Crystal & Space group & Case & experiment & Method & Result \\
\hline
ReGe & No. 198 & - & - & DFT (r2SCAN) & electronic density of states near the Fermi level (within about 0.2 eV) 0.683 states/eV per atom \\
ZnRuCa$_{2}$O$_{6}$ & No. 87 & - & - & DFT (r2SCAN) & electronic density of states near the Fermi level (within about 0.2 eV) 0.244 states/eV per atom; spin polarisation in the vicinity of the Fermi level 100 %; maximum local spin moment 1.210 μB \\
η-InCu$_{2}$ & - & - & - & AM05 & electronic density of states near the Fermi level (within about 0.2 eV) 0.171 states/eV per atom \\
Ni2AuAl & P4/mmm & - & - & MS1 & electronic density of states near the Fermi level (within about 0.2 eV) 0.437 states/eV per atom; mean Fermi velocity ⟨v$_{F}$⟩ 5.025 10⁵ m/s \\
fct PtCo & - & - & ordered moment 1.7 μB (for Co, on a powder) & DFT (r2SCAN) & electronic density of states near the Fermi level (within about 0.2 eV) 0.751 states/eV per atom; mean Fermi velocity ⟨v$_{F}$⟩ 4.636 10⁵ m/s; spin polarisation in the vicinity of the Fermi level -60.28 %; maximum local spin moment 2.176 μB \\
Sn$_{2}$AgNi & No. 11 & uniaxially strained by -3% along [010] & - & hybrid DFT (HSE06) & electronic density of states near the Fermi level (within about 0.2 eV) 0.281 states/eV per atom; ΔE vs. the undeformed cell 0.784 meV/atom; σ (uniaxial, tension positive) 0.326 GPa \\
LiPt$_{8}$ & No. 139 & - & - & rMGGAC & electronic density of states near the Fermi level (within about 0.2 eV) 0.826 states/eV per atom \\
V$_{5}$Nb & No. 164 & uniaxially strained by +2% along [0001] & - & LDA+SOC & electronic density of states near the Fermi level (within about 0.2 eV) 1.738 states/eV per atom \\
Ga$_{2}$Ir$_{3}$Fe & No. 123 & +2% biaxial strain in (110), no Poisson relaxation & - & DFT (r2SCAN) & electronic density of states near the Fermi level (within about 0.2 eV) 0.300 states/eV per atom; spin polarisation in the vicinity of the Fermi level -28.92 %; maximum local spin moment 3.384 μB \\
NbMoCo6 & P4/mmm & - & - & LDA+SOC & electronic density of states near the Fermi level (within about 0.2 eV) 1.174 states/eV per atom; maximum local spin moment 0.865 μB; largest single-atom μ$_{orb}$ (magnitude) 0.045 μB \\
PtCu3 & Pm-3m & +1% biaxial strain in the (110) plane & - & hybrid DFT (HSE06) & electronic density of states near the Fermi level (within about 0.2 eV) 0.250 states/eV per atom; ΔE vs. the undeformed cell 2.175 meV/atom; ⟨σ$_{∥}$⟩ (tension positive) 2.616 GPa \\
1T-TaTe$_{2}$ & No. 164 & - & - & BEEF-vdW & electronic density of states near the Fermi level (within about 0.2 eV) 0.647 states/eV per atom; mean Fermi velocity ⟨v$_{F}$⟩ 4.669 10⁵ m/s; shear modulus (VRH average) 17.33 GPa; E$_{Hill}$ 42.46 GPa; C11 88.82 GPa; C12 16.00 GPa \\
Ir$_{4}$RuSi$_{5}$ & No. 65 & at the lattice parameters of RuCo$_{4}$Si$_{5}$ & - & MVS & electronic density of states near the Fermi level (within about 0.2 eV) 0.502 states/eV per atom \\
TiZr$_{4}$YGe$_{4}$ & No. 83 & - & - & DFT (PBEsol) & electronic density of states near the Fermi level (within about 0.2 eV) 0.918 states/eV per atom; shear modulus (VRH average) 75.20 GPa; E$_{Hill}$ 187.2 GPa; C11 230.9 GPa; C12 64.23 GPa; C13 82.55 GPa \\
CuAuBa$_{2}$P$_{2}$ & No. 187 & under 6 GPa & - & PBEsol+D3 & electronic density of states near the Fermi level (within about 0.2 eV) 0.174 states/eV per atom \\
PtTa$_{8}$ & No. 139 & - & - & DFT (PBEsol) & electronic density of states near the Fermi level (within about 0.2 eV) 0.755 states/eV per atom \\